First-principles data

Experimentally, CsSnCl3 (Pm-3m) has a volume of 33.35 Å³/atom (diffraction). According to PBE, cubic cesium trichlorostannate has a V/N of 35.7 Å3/atom. When Cd3P2 (Pn-3m) is measured, the volume is 22.25 Å³/atom (diffraction). According to r²SCAN-L, tetragonal cadmium phosphide has a V/N of 24.1 Å3/atom. In experiments on ThO2 (Fm-3m), the volume is 14.63 Å³/atom (diffraction). At the BLYP level, thorium oxide (ThO2) (space group Fm-3m) shows a V/N of 15.3 Å3/atom. When Ca3Al2Si3O12 (Ia-3d) is measured, the volume is 10.40 Å³/atom (diffraction). At the r2SCAN level, Ca3Al2Si3O12 (space group Ia-3d) shows a V/N of 10.4 Å3/atom. When Pt (Fm-3m) is measured, the volume is 15.08 Å³/atom (diffraction). At the OFR2 level, fcc platinum shows a V/N of 15.1 Å3/atom. As measured, Cs2Hg3S4 (Ibam) has a volume of 29.19 Å³/atom (293 K, diffraction). At the r²SCAN0 level, Cs2Hg3S4 (space group Ibam) shows a V/N of 29.8 Å3/atom. In the lab, Rb (Im-3m) shows a volume of 87.10 Å³/atom (5 K, diffraction). At the MS2 level, Rb (space group Im-3m) shows a V/N of 89.7 Å3/atom. According to PBEsol, at 300 K with vibrations, on the crystal relaxed again in that, AsCNb2 MAX phase (space group P63/mmc) has a V/N of 14.1 Å3/atom. Experiment gives CuRh2Sn (Fm-3m) a volume of 14.51 Å³/atom (diffraction). According to revPBE+D3, Heusler CuRh2Sn has a V/N of 14.2 Å3/atom. When BaO2 (I4/mmm) is measured, the volume is 16.33 Å³/atom (diffraction). According to PBE+D3, tetragonal barium peroxide (space group I4/mmm) has a V/N of 16.6 Å3/atom. According to BLYP, ISSc (space group Pmmn) (remark: it relaxed far from the starting structure) has a V/N of 52.4 Å3/atom. Measurements on NbPt3 (P21/m) find a volume of 15.35 Å³/atom (diffraction). According to PET-OMat (a learned potential that was trained on PBE), at its own relaxed structure and not DFT's, β-NbPt3 has a V/N of 16.0 Å3/atom. Experiment gives CsDyTe3Zn (Cmcm) a volume of 35.46 Å³/atom (153 K, diffraction). According to PBE, CsDyTe3Zn (space group Cmcm) has a V/N of 37.6 Å3/atom. In experiments on B5BaKO9 (P21/c), the volume is 12.29 Å³/atom (296 K, diffraction). According to LDA, B5BaKO9 (space group P21/c) has a V/N of 11.8 Å3/atom. In the lab, Rb2S (Fm-3m) shows a volume of 37.31 Å³/atom (diffraction). According to optB88-vdW, antifluorite rubidium sulphide has a V/N of 38.3 Å3/atom. As measured, OsO2 (P42/mnm) has a volume of 10.75 Å³/atom (diffraction). At the vdW-DF3-opt2 level, rutile osmium dioxide shows a V/N of 10.7 Å3/atom. According to AFQMC, scheelite-type BaWO4 (space group I41/a) (on the r2SCAN structure) (remark: in a supercell of 12 atoms, carried to the infinite crystal by the RPA) has a V/N of 16.5 Å3/atom. According to PBE, RbSn2Br5 (space group I4/mcm) has a V/N of 35.4 Å3/atom. As measured, Mo4O15Y2 (P21/c) has a volume of 15.79 Å³/atom (293 K, diffraction). According to HSE06+D3, Mo4O15Y2 (space group P21/c) (remark: D3 may have made this false) has a V/N of 15.4 Å3/atom. Experiment gives P4O10 (R3c) a volume of 14.59 Å³/atom (diffraction). At the RPBE level, H-form phosphorus(V) oxide shows a V/N of 21.9 Å3/atom. As measured, ScRh3 (Pm-3m) has a volume of 14.81 Å³/atom (diffraction). According to vdW-DF3-opt2, ScRh3 (space group Pm-3m) has a V/N of 14.8 Å3/atom. Experimentally, Zn2SiO4 (R-3) has a volume of 12.46 Å³/atom (diffraction). At the optB88-vdW level, alpha-zinc silicate shows a V/N of 12.7 Å3/atom. As measured, Tl2O (R-3m) has a volume of 22.51 Å³/atom (diffraction). At the r²SCAN+D3 level, Tl2O (space group R-3m) shows a V/N of 22.9 Å3/atom. In the lab, TbFeO3 (Pnma) shows a volume of 11.39 Å³/atom (diffraction). According to PBE+U, TbFeO3 (space group Pnma) has a V/N of 11.7 Å3/atom.